Computed values

1. PbP in P-3m1, no. 164: r2SCAN+rVV10 V/N 24.0 Å³/atom
2. Zr<sub>2</sub>Ir in I4/mmm, no. 139: AM05 V/N 18.7 Å³/atom
3. tetradymite-type Sb<sub>2</sub>SeTe<sub>2</sub>, at a pressure of 2 GPa: r2SCAN+D3(BJ) V/N 29.3 Å³/atom; vs observed: Sb2SeTe2 (R-3m) at ambient pressure: volume = 30.32 Å³/atom (302 K, diffraction)
4. MgMo2Rh3 in P4/mmm: r2SCAN+SOC V/N 14.6 Å³/atom
5. In<sub>4</sub>GaSb<sub>3</sub>Te<sub>3</sub> in Pmm2, no. 25: r²SCAN V/N 35.1 Å³/atom
6. GaAlB<sub>2</sub>N<sub>4</sub> in R3m, no. 160, (0001) biaxial strain, ε = +1%: GGA-PBEsol V/N 8.5 Å³/atom
7. Rb<sub>3</sub>NaCuI<sub>5</sub> in Imm2, no. 44: MACE-MPA-0 (machine-learned potential) V/N 40.8 Å³/atom
8. V4GaSnC2 in P-6m2: PET-OMat-S (machine-learned potential) V/N 12.8 Å³/atom
9. TaPtSe<sub>3</sub>Te in Cm, no. 8, (100) biaxial strain, ε = -2.4%: rVV10 V/N 23.9 Å³/atom
10. NaScIn2Cl6 in R3: GGA-PBEsol V/N 26.7 Å³/atom
11. Ir<sub>2</sub>PdZn<sub>3</sub> in P4/mmm, no. 123: HSEsol V/N 13.4 Å³/atom
12. Li<sub>2</sub>HgS<sub>2</sub> in I4/mmm, no. 139: GGA-PBEsol V/N 20.3 Å³/atom
13. NiCuAl in Cmcm, +2.4% biaxial strain in the (010) plane: GGA-PBEsol V/N 11.9 Å³/atom
14. Ag<sub>5</sub>Au in Pmmm, no. 47: EAM (force field) V/N 16.9 Å³/atom
15. delta′-niobium(III) nitride: r²SCAN V/N 10.7 Å³/atom; vs observed: volume = 10.55 Å³/atom (diffraction)
16. MgOsO<sub>4</sub> in Pnc2, no. 30: HSE V/N 10.7 Å³/atom
17. In<sub>2</sub>ZnGeN<sub>4</sub> in I-4, no. 82: AM05 V/N 13.4 Å³/atom
18. vuorelainenite (MnV<sub>2</sub>O<sub>4</sub>): r²SCAN (remark: not the ground state) V/N 10.9 Å³/atom; vs observed: volume = 11.04 Å³/atom (diffraction)
19. Sr<sub>3</sub>Mg<sub>2</sub>As<sub>4</sub> in C2/m, no. 12: PET-OMat-S (machine-learned potential) V/N 27.0 Å³/atom
20. In<sub>3</sub>Al<sub>2</sub>N<sub>3</sub>As<sub>2</sub> in R3m, no. 160: r2SCAN-L V/N 18.1 Å³/atom
21. Ni<sub>2</sub>GeSi in Pmc2<sub>1</sub>, no. 26: r2SCAN+rVV10 V/N 12.5 Å³/atom
22. Pt<sub>3</sub>Rh in Pm-3m, no. 221: vdW-DF-C09 V/N 14.8 Å³/atom
23. Sn3S2Se4 in P-3m1, +1.5% biaxial strain in the (0001) plane: PET-OMAD-S+D3(BJ) (machine-learned potential) (remark: doubtful: it relaxed to a cell whose proportions differ from the given one's by over 8%) V/N 22.7 Å³/atom
24. Ni2RhAl in P4/mmm: HSE (remark: doubtful: it relaxed to a cell whose proportions differ from the given one's by over 8%) V/N 12.3 Å³/atom
25. Ti2InAl in P4/mmm: MS1 V/N 17.6 Å³/atom
26. CoNiB<sub>2</sub> in Amm2, no. 38, at a pressure of 12 GPa: HSE12s V/N 7.3 Å³/atom
27. CuPbBi in F-43m, no. 216, at a pressure of 3 GPa: r2SCAN+SOC V/N 24.6 Å³/atom
28. CsScGeBr<sub>6</sub> in P312, no. 149: r2SCAN+D3(BJ) V/N 38.3 Å³/atom
29. Ga<sub>3</sub>TeSe<sub>2</sub> in Cm, no. 8: HSE06+D3(BJ) V/N 25.4 Å³/atom
30. TiAuCuZn in F-43m, no. 216: r²SCAN V/N 14.7 Å³/atom
31. Ti2Nb in I4/mmm: HSE V/N 17.3 Å³/atom
32. TiCuAl<sub>6</sub> in Fm-3m, no. 225: TM V/N 14.9 Å³/atom